Calculated properties

- NaLiBe2F6 [C2/c]: PBE computed lowest direct bandgap 7.54 eV
- K3BF6 [I4/m]: r²SCAN0 computed lowest direct bandgap 10.19 eV, theoretical density 2.98 g/cm^3, energy above the convex hull of competing phases 325 meV/atom
- Li2CuAuO4 [P-1]: r2SCAN cell volume per atom 10.7 Å³ per atom
- Zn(OH)2 [Cmc21], ISPIN = 1: r²SCAN+rVV10 cell volume per atom 8.1 Å³ per atom; vs experiment: Zn(OH)2 (P212121): volume = 10.66 Å³/atom (120 K, diffraction)
- TlPbI3 [Cmcm]: HSEsol magnetic moment 0.00 Bohr magnetons per atom
- RbP2N3S [P21]: r²SCAN+rVV10 computed E_g 4.43 eV
- Co2ZrIn [Fm-3m]: r2SCAN magnetic moment 0.00 Bohr magnetons per atom
- HfAuGa [F-43m]: r2SCAN formation energy -0.57 eV/atom
- Rb2CoCl6 [Fm-3m]: r²SCAN+U+rVV10 (remark: the magnetic order is undecided) magnetic moment 0.11 Bohr magnetons per atom
- Sm3ZrBi5 [P63/mcm]: r²SCAN+U divalent-to-trivalent valence transition energy -0.25 eV per ion, divalent-to-trivalent volume collapse 6.9 %
- KFe3CrO7 [P3]: r2SCAN cell volume per atom 13.0 Å³ per atom
- CdGe2I6 [Pm]: r²SCAN+D4 magnetic moment 0.00 Bohr magnetons per atom
- CrHfN2 [R-3m]: r2SCAN theoretical density 10.52 g/cm^3, cohesive energy E_c 6.18 eV/atom, total density of states (TDOS) at E_F 0.22 per eV per atom
- VW4C5 [P-6m2]: r2SCAN theoretical density 13.76 g/cm^3, energy above the convex hull of competing phases 93 meV/atom, cohesive energy E_c 7.63 eV/atom, total density of states (TDOS) at E_F 0.30 per eV per atom
- U6Co9B4 [P6/mmm]: r2SCAN magnetic moment 0.23 Bohr magnetons per atom
- ScTiIn2 [P4/mmm]: r2SCAN cell volume per atom 20.7 Å³ per atom
- Fe2Se3 [C2/m]: r²SCAN linear response Weiss constant θ from linear-response J_ij -1353 K
- ZnRhF7 [Imma]: PBE theoretical density 3.23 g/cm^3, energy above the convex hull of competing phases -15 meV/atom, cohesive energy E_c 3.36 eV/atom
- TiSnSb [Fddd]: r2SCAN shear elastic modulus 53 GPa, modulus of elasticity in tension 134 GPa
- BaZn(CO3)2 [R-3c]: r2SCAN theoretical density 4.32 g/cm^3, energy above the convex hull of competing phases 23 meV/atom, cohesive energy E_c 5.57 eV/atom
- (NH4)2B4O7 [Fdd2]: r²SCAN+rVV10 cell volume per atom 8.4 Å³ per atom
- Tl2Hg3S4 [P1]: r²SCAN+rVV10 theoretical density 8.02 g/cm^3, energy above the convex hull of competing phases 74 meV/atom, cohesive energy E_c 2.37 eV/atom
- LaIr3Ge2 [P6/mmm]: r2SCAN formation energy -0.72 eV/atom
- C3NCl [P21/m]: r²SCAN+D4 cell volume per atom 17.6 Å³ per atom